[r²SCAN0] half-Heusler MnIrSn: unit-cell parameter a = 6.155 Å; vs expt.: a = 6.182 Å (diffraction)
[HSEsol] KEuPSe4 in #11: unit-cell parameter a = 6.838 Å, cell length b = 6.962 Å, cell parameter along the c axis = 8.997 Å, β angle = 107.19 deg; vs expt.: a = 6.847, b = 6.952, c = 9.044 Å (crystal structure refinement, on the paper's own axes)
[r²SCAN+D3] double perovskite Cs2NaBiCl6: unit-cell parameter a = 10.795 Å; vs expt.: a = 10.843 Å (298 K, diffraction)
[PBE0] RbTiO(AsO4) in Pna21: unit-cell parameter a = 13.289 Å, cell length b = 6.696 Å, cell parameter along the c axis = 10.768 Å; vs expt.: a = 13.218, b = 6.65, c = 10.761 Å (10 K, diffraction, on the paper's own axes)
[r²SCAN] cotunnite-type SrH2 in #62: unit-cell parameter a = 6.347 Å, cell length b = 3.842 Å, cell parameter along the c axis = 7.301 Å; vs expt.: a = 6.382, b = 3.874, c = 7.322 Å (powder X-ray diffraction, on the paper's own axes)
[r²SCAN] dhcp La: unit-cell parameter a = 3.781 Å, cell parameter along the c axis = 12.035 Å; vs expt.: a = 3.75 Å (hcp, 298 K)
[r²SCAN+rVV10] Zn4Si2O7(OH)2·H2O in #44: unit-cell parameter a = 8.387 Å, cell length b = 10.699 Å, cell parameter along the c axis = 5.062 Å; vs expt.: a = 8.388, b = 10.718, c = 5.131 Å (diffraction, on the paper's own axes)
[r²SCAN] Zr2Ag in I4/mmm: unit-cell parameter a = 3.260 Å, cell parameter along the c axis = 12.018 Å; vs expt.: a = 3.246, c = 12.004 Å (MoSi2 type)
[PBE+D3] defect chalcopyrite HgIn2Te4 in I-4: unit-cell parameter a = 6.246 Å, cell parameter along the c axis = 12.432 Å; vs expt.: a = 6.186, c = 12.37 Å (defect chalcopyrite, 298 K, structure assignment marked uncertain)
[PBE0] beta-Ag2Te in P21/c: unit-cell parameter a = 8.053 Å, cell length b = 4.506 Å, cell parameter along the c axis = 9.065 Å, β angle = 121.77 deg; vs expt.: a = 8.162, b = 4.467, c = 8.973 Å (monoclinic beta phase, P21/c setting, on the paper's own axes)
[PBEsol] tetragonal perovskite BaTiO3: unit-cell parameter a = 3.956 Å, cell parameter along the c axis = 4.044 Å; vs expt.: a = 3.992 Å (perovskite)
[rVV10] KH in Fm-3m: unit-cell parameter a = 5.588 Å; vs expt.: a = 5.708 Å (fcc)
[optB86b-vdW] CeRu4P12 in Im-3: unit-cell parameter a = 8.069 Å; vs expt.: a = 8.038 Å (filled skutterudite)
[HSE06+D3] C15 LaRu2 in #227: unit-cell parameter a = 7.523 Å; vs expt.: a = 7.763 Å (diffraction)
[r²SCAN] D022 NbAl3 in I4/mmm: unit-cell parameter a = 3.832 Å, cell parameter along the c axis = 8.572 Å; vs expt.: a = 3.841, c = 8.609 Å (D0_22)
[r²SCAN+D4] spinel CdFe2O4 in Fd-3m: unit-cell parameter a = 8.688 Å; vs expt.: a = 8.705 Å (spinel)
[AM05] orthorhombic SiP (remark: it relaxed far from the starting structure): unit-cell parameter a = 3.501 Å, cell length b = 20.357 Å, cell parameter along the c axis = 22.941 Å; vs expt.: a = 3.526, b = 20.563, c = 13.666 Å (single crystal, 293 K, single-crystal X-ray diffraction, on the paper's own axes)
[optB88-vdW] monoclinic CdSiO3: unit-cell parameter a = 7.011 Å, cell length b = 7.329 Å, cell parameter along the c axis = 15.176 Å, β angle = 94.69 deg; vs expt.: a = 6.946, b = 7.256, c = 15.07 Å (on the paper's own axes)
[PBEsol] anatase TiO2: unit-cell parameter a = 3.770 Å, cell parameter along the c axis = 9.553 Å; vs expt.: a = 3.78, c = 9.51 Å (anatase, 300 K)
[HSEsol] rock-salt LaTe: unit-cell parameter a = 6.396 Å; vs expt.: a = 6.422 Å (diffraction)
[r²SCAN] LuRh2 Laves phase: unit-cell parameter a = 7.429 Å; vs expt.: a = 7.412 Å (C15 Cu2Mg type)
[HSE06+D3] SrMg3SiN4 in I41/a: unit-cell parameter a = 11.351 Å, cell parameter along the c axis = 13.384 Å; vs expt.: a = 11.495, c = 13.512 Å (293 K, diffraction)
[r²SCANh] YCu2 in #74: unit-cell parameter a = 4.249 Å, cell length b = 6.790 Å, cell parameter along the c axis = 7.383 Å; vs expt.: a = 4.308, b = 6.891, c = 7.303 Å (diffraction, on the paper's own axes)
[PBEsol] TaCl3 in #12: unit-cell parameter a = 6.117 Å, cell length b = 9.731 Å, cell parameter along the c axis = 6.750 Å, β angle = 103.93 deg
[vdW-DF2] Rb2Zn3(SeO3)4 in #14: unit-cell parameter a = 14.651 Å, cell length b = 7.075 Å, cell parameter along the c axis = 14.963 Å, β angle = 93.73 deg
[optB86b-vdW] rock-salt BaO in Fm-3m: unit-cell parameter a = 5.521 Å; vs expt.: a = 5.53 Å (rock salt)
[SCAN] Cs2CO3 in #14: unit-cell parameter a = 6.111 Å, cell length b = 10.170 Å, cell parameter along the c axis = 8.155 Å, β angle = 97.33 deg
[SCAN] CsB3O5 in #19: unit-cell parameter a = 6.235 Å, cell length b = 8.497 Å, cell parameter along the c axis = 9.139 Å; vs expt.: a = 6.213, b = 8.521, c = 9.17 Å (diffraction, on the paper's own axes)
[r²SCAN-L] TiN: unit-cell parameter a = 4.236 Å; vs expt.: a = 4.242 Å (X-ray diffraction)
[optB88-vdW] B2 NiAl in #221: unit-cell parameter a = 2.887 Å; vs expt.: a = 2.887 Å (B2)
[r²SCAN+rVV10] rock-salt AgCl in Fm-3m: unit-cell parameter a = 5.499 Å; vs expt.: a = 5.556 Å (rock salt)
[B3LYP] rock-salt EuO: unit-cell parameter a = 5.179 Å; vs expt.: a = 5.141 Å (rock salt, undoped, insulating)